{"compound": "Rb2MnF5", "space_group": "P4/mmm, #123", "method": "r2SCAN+U+rVV10", "theoretical bandgap energy [eV]": 2.30}
{"compound": "TlAuS3", "space_group": "C2/c, #15", "method": "r2SCAN+rVV10", "theoretical bandgap energy [eV]": 1.46}
{"compound": "YCo3B2", "space_group": "P6/mmm, #191", "system": "spin-paired calculation", "method": "DFT-r2SCAN", "theoretical bandgap energy [eV]": 0.00, "experimental value": "YCo3B2 (P6/mmm): band gap = 0 eV (a metal, no gap)"}
{"compound": "CaBi6Zr6F44", "space_group": "F-43m, #216", "method": "PBE0", "theoretical bandgap energy [eV]": 7.71}
{"compound": "NiMn2S3", "space_group": "P63/mcm, #193", "method": "DFT-r2SCAN", "theoretical bandgap energy [eV]": 0.67}
{"compound": "K2OsTaO6", "space_group": "Fm-3m, #225", "method": "DFT-r2SCAN", "theoretical bandgap energy [eV]": 0.73}
{"compound": "antifluorite K2Te", "method": "DFT-HSE06", "theoretical bandgap energy [eV]": 3.00}
{"compound": "Bi4TeSe5", "space_group": "Pm", "method": "DFT-HSE06", "theoretical bandgap energy [eV]": 0.63}
{"compound": "K2CS3·2H2O", "space_group": "P1, #1", "method": "DD-r2SCANH", "theoretical bandgap energy [eV]": 4.36}
{"compound": "RbCuO2", "space_group": "Cmcm, #63", "method": "DFT-HSE06", "theoretical bandgap energy [eV]": 3.04}
{"compound": "B2O3", "space_group": "Cc", "method": "DFT-r2SCAN", "theoretical bandgap energy [eV]": 6.93, "experimental value": "B2O3 (phase not stated): band gap = 9.0 eV"}
{"compound": "CoMnSe2", "space_group": "R3m", "method": "HSE06+D3", "theoretical bandgap energy [eV]": 2.52}
{"compound": "CsTlTiO3", "space_group": "Cmcm", "method": "HSEsol", "theoretical bandgap energy [eV]": 3.97}
{"compound": "CsAs3F10", "space_group": "Pm", "method": "DFT-r2SCAN", "theoretical bandgap energy [eV]": 5.45}
{"compound": "FeSn2", "space_group": "I4/mcm, #140", "method": "DFT-r2SCAN", "theoretical bandgap energy [eV]": 0.00}
{"compound": "Cs2GeF6", "space_group": "P-3m1, #164", "method": "DFT-HSE06", "theoretical bandgap energy [eV]": 8.54}
{"compound": "Sb2O3", "space_group": "Fd-3m, #227", "method": "DFT-HSE06", "theoretical bandgap energy [eV]": 4.20, "experimental value": "band gap = 4.2 eV (senarmontite)"}
{"compound": "Rb2LiYH6", "space_group": "Fm-3m", "method": "DFT-PBE", "theoretical bandgap energy [eV]": 2.52}
{"compound": "CdZnS2", "space_group": "Pmc21, #26", "method": "r2SCANh", "theoretical bandgap energy [eV]": 2.64}
{"compound": "Y2Ni2I", "space_group": "P63/mmc, #194", "method": "r2SCAN+rVV10", "theoretical bandgap energy [eV]": 0.00}
{"compound": "Be(OH)2", "space_group": "P212121", "method": "r2SCAN+rVV10", "theoretical bandgap energy [eV]": 6.16}
{"compound": "LiGdPdPb6", "space_group": "R3m, #160", "method": "DFT-r2SCAN", "theoretical bandgap energy [eV]": 0.00}
{"compound": "Ca4SeS3", "space_group": "P2/c, #13", "method": "an optimally tuned hybrid with spin-orbit coupling", "theoretical bandgap energy [eV]": 4.01}
{"compound": "Hf3GeO8", "space_group": "P1, #1", "method": "DFT-PBE", "theoretical bandgap energy [eV]": 4.04}
{"compound": "Cu4Re3O13", "space_group": "P-42m", "method": "DFT-r2SCAN", "theoretical bandgap energy [eV]": 0.00}
{"compound": "Na2RuO3", "space_group": "C2/m, #12", "method": "r2SCAN+rVV10", "theoretical bandgap energy [eV]": 0.69}
{"compound": "FeVOF6", "space_group": "Cmc21", "method": "r2SCAN+rVV10", "theoretical bandgap energy [eV]": 2.26}
{"compound": "RbTiF4", "space_group": "P4/mmm, #123", "method": "DFT-HSE06", "theoretical bandgap energy [eV]": 3.34}
{"compound": "AsP", "space_group": "P213, #198", "method": "DFT-PBE", "theoretical bandgap energy [eV]": 0.96, "experimental value": "AsP (alloy, Cmce): band gap = 0.23 eV (FTIR absorption)"}
{"compound": "Rh3Sn", "space_group": "P63/mmc, #194", "method": "DFT-PBE", "theoretical bandgap energy [eV]": 0.00}
{"compound": "Sc6Tl2B", "space_group": "P-3m1, #164", "method": "DFT-HSE06", "theoretical bandgap energy [eV]": 0.00}
{"compound": "Hg3F2", "space_group": "Cmce", "system": "start: r²SCAN", "method": "GW (G0W0 from r2SCAN)", "theoretical bandgap energy [eV]": 1.85}